First-principles data

With r²SCAN, we obtain for monoclinic Al5O15P3 [C2] a formation energy per atom of -2.91 eV per atom.
Calculations on KNaAl2Sb8 [Pm] with Boltzmann equation in r2SCAN+rVV10 yield a mean relative phonon linewidth at room temperature (BTE, r2SCAN) of 13.71 %.
With r²SCAN, we obtain for rhombohedral Cr3Ga2O12 [R-3] a magnetization M of 0.00 Bohr magnetons per atom.
With r2SCAN+rVV10, we obtain for orthorhombic AsBrHgZn [Pna21] a formation energy per atom of -0.38 eV per atom.
With r²SCAN, we obtain for trigonal Ge2S2Sb2Se2Te [P-3m1] (carriers: holes, per-atom: 0.1) (remark: the doped crystal may be unstable) a superconducting Tc at 0.1 holes/atom (r2SCAN) of 21.5 K, a superconducting critical temperature Tc at a hole doping of 0.1 per atom (anisotropic theory, r2SCAN) of 21.3 K, an EPC constant λ at a p-type doping level of 0.1 holes/atom (r2SCAN) of 2.29 and an Allen–Dynes log-average phonon frequency (0.1 holes/atom, r2SCAN) of 9.6 meV.
Calculations on orthorhombic GeO4Ti [Pmmm] with r²SCAN (remark: without LO-TO splitting) yield a highest Γ-point phonon frequency of 847 cm^-1.
Calculations on monoclinic barium diselenide [C2/c] (temperature: 300) with r2SCAN+rVV10 yield a highest principal lattice thermal conductivity (LTC) at room temperature from an r2SCAN phonon BTE calculation of 1.13 W m⁻¹ K⁻¹, a direction-averaged phonon thermal conductivity of the isotopically pure crystal at room temperature from the Boltzmann transport equation with r2SCAN of 0.99 W m⁻¹ K⁻¹, a four-phonon contribution to the total scattering rate of heat-carrying phonons at room temperature (BTE, r2SCAN) of 13.7 %, a phonon mean free path at 50% cumulative lattice thermal conductivity at room temperature (BTE, r2SCAN) of 16.6 nm, a r2SCAN phonon thermal conductivity in the a direction at room temperature from Boltzmann transport theory of 0.86 W m⁻¹ K⁻¹ and a b-axis lattice thermal conductivity at room temperature from the Boltzmann transport equation with r2SCAN of 0.97 W m⁻¹ K⁻¹.
With r2SCAN+rVV10, we obtain for tetragonal Ag2MgSnTe4 [I-4] (temperature: 300) a c-axis phonon thermal conductivity κph at room temperature (Boltzmann transport equation, r²SCAN meta-GGA) of 1.08 W m⁻¹ K⁻¹.
With r2SCAN+rVV10, quasi-harmonic to first order, we obtain for cubic potassium bismuthide [Fm-3m] a mean linear thermal expansion coefficient at room temperature from r2SCAN of 46.9 ×10⁻⁶ K⁻¹, an average Grüneisen parameter at room temperature (r2SCAN) of 1.87 and a (∂P/∂T)_V at room temperature (r2SCAN) of 1.96 MPa/K.
With r²SCAN, we obtain for the (10-10) surface of BaCa2SbN [P63/mmc] a γ_surf of 0.76 J m⁻².
With phonons at Γ and the response to a field (r2SCAN), we obtain for rhombohedral Bi2Ca7Sn2 [R-3m] (temperature: 900, bands: hse06, carriers: holes, doping: 19) a static dielectric constant used in AMSET of 15.5 and an effective polar-mode energy Epo of 21 meV.
With DD-r2SCANH with spin-orbit coupling, we obtain for Cu2O [Pn-3m] a DD-r2SCANH minimum direct gap minus fundamental gap of 0.00 eV.
Calculations on cubic AlFeRhTi [F-43m] (temperature: 300, bands: hse06, carriers: electrons, doping: 19) with phonons at Γ and the response to a field (r2SCAN) yield a static dielectric constant used in AMSET of 54.0 and an effective polar-mode energy Epo of 42 meV.
With HSE06, we obtain for spinel ZnGa2O4 [Fd-3m] (temperature: 300) a c-axis κl at room temperature obtained by solving the BTE at the HSE06 level of 23.35 W m⁻¹ K⁻¹. Experimentally, ZnGa2O4 (Fd-3m) has a thermal conductivity of 22.9 W/(m K) (single crystal, 295 K, 2-omega method).
Calculations on orthorhombic CaO6Pt3 [Immm] with r²SCAN yield a ρ of 10.57 g cm⁻³, a signed distance to the hull of all other phases (positive above) of 139 meV atom⁻¹ and an E_coh of 4.72 eV per atom.
Calculations on K2B2S5 [Pnma] with HSE06 yield a formation energy per atom of -0.86 eV per atom.